DFT results

- IrO2 (iridium oxide) [Pa-3, #205]: r²SCAN mean atomic volume 9.7 Å³ per atom [measured: IrO2 (P42/mnm): volume = 10.68 Å³/atom (diffraction)]